First-principles data

## ZrRh3B (space group Pm-3m)
r2SCAN results
highest mode slope: 5.1 cm-1/GPa
highest mode Gruneisen parameter: 2.17
least Gruneisen parameter of modes from 50 cm-1: 2.17
bulk modulus: 235 GPa

## Ba5CrN5 (space group C2/m, monoclinic)
r2SCAN+rVV10 results
highest mode slope: 8.9 cm-1/GPa
highest mode Gruneisen parameter: 0.38
least Gruneisen parameter of modes from 50 cm-1: -0.09
bulk modulus: 36 GPa

## Ge2V2O7 (space group C2/c)
r2SCAN+U results
highest mode slope: 8.6 cm-1/GPa
highest mode Gruneisen parameter: 0.79
bulk modulus: 84 GPa

## titania(B) (space group C2/m, monoclinic)
r2SCAN results
highest mode slope: 6.0 cm-1/GPa
highest mode Gruneisen parameter: 1.40
least Gruneisen parameter of modes from 50 cm-1: -1.79
bulk modulus: 199 GPa
measured: TiO2 (rutile, P42/mnm): bulk modulus 216 GPa (isothermal)

## dizirconium silicide (space group I4/mcm, tetragonal)
r2SCAN results
highest mode slope: 3.6 cm-1/GPa
highest mode Gruneisen parameter: 1.40
least Gruneisen parameter of modes from 50 cm-1: 1.29
bulk modulus: 131 GPa

## 3R-tantalum diselenide
r2SCAN+rVV10 results
highest mode slope: 1.3 cm-1/GPa
highest mode Gruneisen parameter: 0.18
least Gruneisen parameter of modes from 50 cm-1: 0.18
bulk modulus: 36 GPa
measured: TaSe2 (phase not stated): bulk modulus 44 GPa

## Gd4O9Sr3 (space group R3, rhombohedral)
r2SCAN results
highest mode slope: 6.6 cm-1/GPa
highest mode Gruneisen parameter: 1.18
least Gruneisen parameter of modes from 50 cm-1: 0.89
bulk modulus: 113 GPa

## ordered Cd0.125Zn0.875Se (space group F-43m, cubic)
r2SCAN results
highest mode slope: 5.4 cm-1/GPa
highest mode Gruneisen parameter: 1.60
least Gruneisen parameter of modes from 50 cm-1: -1.5
bulk modulus: 63 GPa

## hexagonal FeInO3
r2SCAN+U results
highest mode slope: 5.8 cm-1/GPa
highest mode Gruneisen parameter: 1.67
least Gruneisen parameter of modes from 50 cm-1: 0.2
bulk modulus: 187 GPa

## monoclinic zinc metasilicate pyroxene
r2SCAN results
highest mode slope: -1.6 cm-1/GPa
highest mode Gruneisen parameter: -0.10
bulk modulus: 68 GPa
measured: bulk modulus 75 GPa (clinopyroxene HT-C2/c)

## ordered Sn0.875Ge0.125O2 (space group Immm, orthorhombic)
r2SCAN results
highest mode slope: 6.1 cm-1/GPa
highest mode Gruneisen parameter: 1.59
least Gruneisen parameter of modes from 50 cm-1: -6.0
bulk modulus: 206 GPa

## ordered CdSn0.5Ge0.5P2 (space group I-4, tetragonal)
r2SCAN results
highest mode slope: 7.5 cm-1/GPa
highest mode Gruneisen parameter: 1.41
least Gruneisen parameter of modes from 50 cm-1: -1.3
bulk modulus: 69 GPa

## marcasite ruthenium diphosphide
r2SCAN results
highest mode slope: 3.1 cm-1/GPa
highest mode Gruneisen parameter: 1.21
least Gruneisen parameter of modes from 50 cm-1: 0.89
bulk modulus: 197 GPa

## O6PtSr4 (space group R-3c, rhombohedral)
r2SCAN results
highest mode slope: 5.1 cm-1/GPa
highest mode Gruneisen parameter: 0.94
least Gruneisen parameter of modes from 50 cm-1: 0.7
bulk modulus: 105 GPa

## BaVO3 (space group Pm-3m)
r2SCAN+U results
highest mode slope: 3.1 cm-1/GPa
highest mode Gruneisen parameter: 1.18
least Gruneisen parameter of modes from 50 cm-1: 0.9
bulk modulus: 184 GPa

## pyrite-type zinc diselenide
r2SCAN results
highest mode slope: 2.3 cm-1/GPa
highest mode Gruneisen parameter: 0.56
least Gruneisen parameter of modes from 50 cm-1: 0.52
bulk modulus: 66 GPa

## K2O2Sn (space group P2_12_12_1, orthorhombic)
r2SCAN results
highest mode slope: 4.8 cm-1/GPa
highest mode Gruneisen parameter: 0.19
least Gruneisen parameter of modes from 50 cm-1: -0.2
bulk modulus: 25 GPa

## Mo3B2 (space group P4/mbm)
r2SCAN results
highest mode slope: 3.7 cm-1/GPa
highest mode Gruneisen parameter: 1.85
least Gruneisen parameter of modes from 50 cm-1: 1.5
bulk modulus: 314 GPa

## MoGe2 (space group Pnma)
r2SCAN results
highest mode slope: 3.0 cm-1/GPa
highest mode Gruneisen parameter: 1.71
least Gruneisen parameter of modes from 50 cm-1: 0.9
bulk modulus: 171 GPa

## orthorhombic lanthanum indate (space group Pnma, orthorhombic)
r2SCAN results
highest mode slope: 6.6 cm-1/GPa
highest mode Gruneisen parameter: 1.72
least Gruneisen parameter of modes from 50 cm-1: 0.4
bulk modulus: 159 GPa

## Bi2O9W2 (space group Pbcn, orthorhombic)
r2SCAN results
highest mode slope: 3.1 cm-1/GPa
highest mode Gruneisen parameter: 0.20
bulk modulus: 68 GPa

## AgCO2 (space group P21/c)
r2SCAN results
highest mode slope: 2.4 cm-1/GPa
highest mode Gruneisen parameter: 0.05
least Gruneisen parameter of modes from 50 cm-1: -0.1
bulk modulus: 32 GPa

## spinel tricobalt tetraselenide
r2SCAN results
highest mode slope: 3.6 cm-1/GPa
highest mode Gruneisen parameter: 1.11
least Gruneisen parameter of modes from 50 cm-1: -0.6
bulk modulus: 90 GPa

## Cl8Hg2PdRb2 (space group C2/m, monoclinic)
r2SCAN+rVV10 results
highest mode slope: 0.0 cm-1/GPa
highest mode Gruneisen parameter: 0.00
least Gruneisen parameter of modes from 50 cm-1: -0.13
bulk modulus: 18 GPa

## Cu2GeTe4Zn (space group I-4, tetragonal)
r2SCAN+rVV10 results
highest mode slope: 5.0 cm-1/GPa
highest mode Gruneisen parameter: 1.30
least Gruneisen parameter of modes from 50 cm-1: -1.6
bulk modulus: 57 GPa

## MnAu4 (space group I4/m)
r2SCAN results
highest mode slope: 3.3 cm-1/GPa
highest mode Gruneisen parameter: 2.90
least Gruneisen parameter of modes from 50 cm-1: 2.9
bulk modulus: 141 GPa

## O6Sc2Sr3 (space group I4/mmm, tetragonal)
r2SCAN results
highest mode slope: 4.7 cm-1/GPa
highest mode Gruneisen parameter: 0.78
least Gruneisen parameter of modes from 50 cm-1: 0.39
bulk modulus: 113 GPa

## 2H-molybdenum diselenide
r2SCAN+rVV10 results
highest mode slope: 2.2 cm-1/GPa
highest mode Gruneisen parameter: 0.24
least Gruneisen parameter of modes from 50 cm-1: 0.17
bulk modulus: 39 GPa
measured: bulk modulus 45.7 GPa (2H, high-pressure X-ray diffraction)

## Ti2Nb2C3 (space group C2/m)
r2SCAN results
highest mode slope: 3.5 cm-1/GPa
highest mode Gruneisen parameter: 1.12
least Gruneisen parameter of modes from 50 cm-1: 0.59
bulk modulus: 216 GPa

## Al4As2O9 (space group Pbam, orthorhombic)
r2SCAN results
highest mode slope: 4.3 cm-1/GPa
highest mode Gruneisen parameter: 0.52
least Gruneisen parameter of modes from 50 cm-1: -0.14
bulk modulus: 121 GPa

## Cl9Rb3W2 (space group P6_3/mmc, hexagonal)
r2SCAN+U+rVV10 results
highest mode slope: 10.1 cm-1/GPa
highest mode Gruneisen parameter: 0.54
least Gruneisen parameter of modes from 50 cm-1: 0.14
bulk modulus: 18 GPa

## Ca4Bi6O13 (space group Amm2)
r2SCAN results
highest mode slope: 3.8 cm-1/GPa
highest mode Gruneisen parameter: 0.36
least Gruneisen parameter of modes from 50 cm-1: -0.5
bulk modulus: 63 GPa